Calculated properties

1. SnGeSeTe, sheet, +0.8% uniaxial strain in its plane, at right angles to a shortest lattice vector: PBE+D3(BJ) (remark: doubtful) electron affinity 3.48 eV
2. trigonal Mn2Zn2Ta2O9 in P-3c1: PBE+U net moment 0.00 μB/atom
3. monoclinic LaCuS2 in P2_1/c, uniaxial [010] strain of -1%: DFT (PBEsol) volume 19.8 Å³/atom; vs lab value: unstrained LaCuS2 (P21/c): volume 20.86 Å³/atom (diffraction)
4. trigonal Al3P2As in P3m1: DFT (PBEsol) lowest optical phonon at the zone centre (negative if imaginary) 74.92 cm⁻¹, mean electronic relative permittivity 8.703, long-wavelength refractive index (mean over directions) 2.950, birefringence (extraordinary less ordinary index) -0.001
5. trigonal Cd3MnAs2I2 in P3m1: DFT (PBEsol) energy of formation -0.13 eV/atom
6. rhombohedral Hf6ZrC7 in R-3m: rVV10 density of states within about 0.4 eV of the Fermi level 0.151 states/eV per atom
7. trigonal InGaAlP3 in P3m1: PET-OMAD-S (machine-learned potential) lowest optical phonon at the zone centre (negative if imaginary) 37.55 cm⁻¹
8. Sn2SiO2 in I-4m2: DFT (LDA) density of states within about 0.2 eV of the Fermi level 0.350 states/eV per atom
9. hexagonal LaH2F in P6/mmm, uniaxial [11-20] strain of -2%: HSE06@PBE calculated smallest direct gap 3.196 eV
10. tetragonal NaAgF2 in P4/mmm: HSE06@PBE calculated band gap 2.24 eV
11. In4AlP5 in R3m, -1% uniaxial strain along [0001]: GFN1-xTB (tight binding) energy relative to the unstrained cell 0.730 meV/atom, uniaxial stress, positive in tension -0.916 GPa
12. monoclinic ordered Hg0.25Zn0.75S0.5Se0.5 in Cm, [100] axis strained by +1.5%, remaining dimensions unchanged: DFT (PBEsol) calculated smallest direct gap 0.350 eV